First-principles data

[LDA] BaSnO₃ in its perovskite form, space group I4/mcm, zero stress, pseudocubic axes with a ≤ b ≤ c (remark: this method missed its lab check; its symmetry isn't settled): lattice constant a = 4.083 Å, lattice constant b = 4.083 Å, lattice constant c = 4.089 Å, volume per formula unit = 68.18 Å³
[r2SCAN] Pd₂As (Cmc2₁), cell edges ordered a < c < b: lattice constant a = 3.394 Å, lattice constant b = 16.852 Å, lattice constant c = 6.570 Å; vs experimental value: a = 3.245, b = 16.844, c = 6.576 Å (diffraction, on the paper's own axes)
[PBEsol] cell of 16 MgO formula units in the NaCl structure with 2 Be substituting for Mg, -1% biaxially strained (111) film modeled by one SQS, P1 space group, pseudocubic axes ordered a ≤ b ≤ c (remark: not checked against measurements): lattice constant a = 4.162 Å, lattice constant b = 4.162 Å, lattice constant c = 4.171 Å, volume per formula unit = 18.06 Å³, largest deviation of a cell angle from 90° = 0.5 degrees
[r2SCAN] Lu₂Pd₂Pb (P4/mbm): lattice constant a = 7.754 Å, lattice constant c = 3.539 Å; vs experimental value: a = 7.693, c = 3.56 Å (diffraction)
[r2SCAN] Pd (Fm-3m) (remark: a lower, probably false magnetic state was set aside): lattice constant a = 3.910 Å; vs experimental value: a = 3.891 Å (fcc)
[r2SCAN] YZnGa (P63/mmc): lattice constant a = 4.349 Å, lattice constant c = 7.359 Å
[r2SCAN] famatinite Cu₃SbS₄: lattice constant a = 5.371 Å, lattice constant c = 10.737 Å; vs experimental value: a = 5.382, c = 10.759 Å (powder X-ray diffraction)
[PBEsol] Cu3Au-type NbIr₃: lattice constant a = 3.881 Å; vs experimental value: a = 3.893 Å (diffraction)
[LDA] Ca/Zr co-doped rocksalt Al₀.₇₅Sc₀.₂₅N with 4.17% Ca and 4.17% Zr on the cation sites, zero stress, one Al₃₂Sc₁₂Zr₂Ca₂N₄₈ special quasirandom structure (SQS) (remark: not checked against measurements): lattice constant a = 4.199 Å
[r2SCAN+rVV10] Zn-V codoped zincblende AlN with 33.3% and 16.7% of the cations replaced, respectively, zero stress, one Al₂₄Zn₁₆V₈N₄₈ special quasirandom structure (SQS) (remark: not checked against measurements): lattice constant a = 4.445 Å
[r2SCAN] Lu-substituted wurtzite AlN (4.17% cation-site substitution), zero stress, one Al₄₆Lu₂N₄₈ special quasirandom structure (SQS) (remark: not checked against measurements): lattice constant a = 3.132 Å, lattice constant c = 5.003 Å
[PBEsol] rutile-type TiO₂–ZrO₂ superlattice with (001) interfaces, 1 and 3 cation planes in turn, stress-free, space group Cmmm, the ideal rutile cell's axes a ≤ b (remark: not checked against measurements): lattice constant a = 4.785 Å, lattice constant b = 4.785 Å, lattice constant c = 3.171 Å, volume per formula unit = 36.31 Å³, largest deviation of a cell angle from 90° = 0.1 degrees
[LDA] Al₀.₆₇Sc₀.₃₃N:Ca (rock salt, 6.25 cation% Ca, 2.08% of N sites vacant for charge compensation), zero stress, one Al₂₉Sc₁₆Ca₃N₄₇ special quasirandom structure (SQS) (remark: not checked against measurements): lattice constant a = 4.231 Å
[r2SCAN] SrHg₂In₂ (I4/mmm): lattice constant a = 4.601 Å, lattice constant c = 12.865 Å
[r2SCAN] Lu-substituted wurtzite Al₀.₇₅Sc₀.₂₅N (2.08% cation-site substitution), zero stress, one Al₃₅Sc₁₂LuN₄₈ special quasirandom structure (SQS) (remark: not checked against measurements): lattice constant a = 3.234 Å, lattice constant c = 5.026 Å
[PBEsol] SrHfO₃ in its perovskite form, P21/m phase, (001) film, biaxial strain of -1%, a ≤ b in pseudocubic notation (remark: not checked against measurements): lattice constant a = 4.031 Å, lattice constant b = 4.031 Å, lattice constant c = 4.101 Å, volume per formula unit = 66.63 Å³, mean bond angle at the anions that join octahedra = 155.9 degrees, largest deviation of a cell angle from 90° = 0.4 degrees